Calculated properties

r²SCAN predicts that CdInSbTe (Pmn21) has a shear modulus of 18 GPa and a Young's modulus of 47 GPa.
r²SCAN+rVV10 gives InSnTe$_2$ (10-14) (R-3m, No. 166) a work function of 4.45 eV.
r²SCAN+rVV10 predicts that Mg2ZrN2 (P-3m1) has a density of 4.11 g/cm³, an energy above competing phases of 96 meV/atom, a cohesive energy of 5.08 eV/atom and a states at Fermi level of 0.24 per eV per atom.
GGA-PBEsol gives CaZrGe$_2$O$_7$ (C2, No. 5) (compare: mixture) a volume in PBEsol of 13.38 Å³ per atom and a formation energy in PBEsol of -2.519 eV per atom.
r²SCAN+rVV10 gives K2HgSnTe4 (I-42m) a volume of 33.8 Å³/atom.
r²SCAN predicts that RhPSe (302) (P2$_1$3, No. 198) has a surface energy of 1.50 J/m2.
the study of adsorption in the RPA (on RPBE's orbitals and structures) predicts that the (112) surface of Tb2Ir2Cu (Immm) has an energy of CO on one atom less that at its best other site, in the RPA of 0.18 eV.
HSEsol predicts that Cu$_2$SiSe$_3$ (Cc, No. 9) has a theoretical band gap of 1.52 eV.
r²SCAN predicts that Pd$_2$AgH$_2$ (I4/mmm, No. 139) has a net moment of 0.00 μB/atom.
r²SCAN+U predicts that Ca$_2$Mo$_3$O$_8$ (P-1, No. 2) has an energy of a vacancy of O in a face of 4.60 eV.
TASK predicts that CaGeO$_3$ wollastonite has a theoretical excess of the least direct gap over the band gap in TASK of 0.12 eV.
r²SCAN+rVV10 predicts that MnCr$_2$Te$_4$ (C2/m, No. 12) has a largest atomic moment of 4.31 μB, a magnetisation of 0.72 T, a size of the spin polarisation at Fermi level of 99 % and a lead of parallel spins over the best other order of 6 meV per magnetic atom.
r²SCAN gives the (114) surface of Pd5GaAl2 (I4/mmm) a surface energy of 1.33 J/m2.
r²SCAN predicts that Mn$_4$Co$_3$ (R-3, No. 148) has an energy of formation of -0.16 eV/atom.
r²SCAN+U gives Cr2O3 (R-3c) a volume of 9.7 Å³/atom. In the lab, Cr2O3 (R-3c) shows a volume of 9.64 Å³/atom (diffraction).
r²SCAN gives Cu16Fe9Si7Se32 (C2) a theoretical band gap of 0.00 eV.
the study of doping limits (r²SCAN, against HSE06's band edges) gives chalcopyrite LiGaTe$_2$ a n-type doping limit below the conduction-band bottom of 0.85 eV, a p-type doping limit above the valence-band top of 0.19 eV and a higher doping limit of 0.85 eV.
r²SCAN predicts that LaHg$_5$ (P-62m, No. 189) has a shear modulus of 10 GPa and a Young's modulus of 29 GPa.
r²SCAN gives PrPt$_5$ (21-30) (P6/mmm, No. 191) a work function of 4.17 eV.
LDA predicts that the (103) surface of CuAgAu2 (P4/mmm) has a work function of 5.17 eV.
r²SCAN gives SmAuIn (11-21) (P-62m, No. 189) an adsorption energy of H by r2SCAN of -0.623 eV, an adsorption energy of CO by r2SCAN of -1.19 eV and an adsorption energy of H less that of CO by r2SCAN of 0.57 eV.
OFR2 gives Ta$_2$N$_3$ (P2$_1$/m, No. 11) (remark: the magnetic order is undecided) a net moment of 0.03 μB/atom.
the study of doping limits (r²SCAN, against HSE06's band edges) gives ordered Mg$_{0.75}$Zn$_{0.25}$S (I-42m, No. 121) a p-type doping limit above the valence-band top of 0.38 eV and a n-type doping limit below the conduction-band bottom of 0.12 eV.
DD-r²SCANH with spin-orbit coupling gives half-Heusler ZrRuTe a theoretical band gap of 1.71 eV.
r²SCAN predicts that Y$_2$AlH$_2$ (I4/mmm, No. 139) has a volume of 16.6 Å³/atom.
r²SCAN gives MgPt$_6$Cu (Fm-3m, No. 225) a net moment of 0.00 μB/atom.
r²SCAN predicts that Pt$_5$P$_2$ (C2/c, No. 15) has an energy of formation of -0.44 eV/atom.
r²SCAN predicts that SrPbGeO$_5$ (P-1, No. 2) has a density of 6.47 g/cm³ and a cohesive energy of 4.79 eV/atom.
r²SCAN+rVV10 gives Ba4LaIn4Bi5 (P4nc) a net moment of 0.00 μB/atom.
r²SCAN+U predicts that CaVP$_2$O$_7$ (P-1, No. 2) has a bulk modulus of 80 GPa.
r²SCAN predicts that Bi$_2$Au$_4$O$_5$ (110) (Pnna, No. 52) has a surface energy of 0.55 J/m2.
r²SCAN+rVV10 predicts that LaAgCdAs$_2$ (P3m1, No. 156) has an energy of formation of -0.83 eV/atom.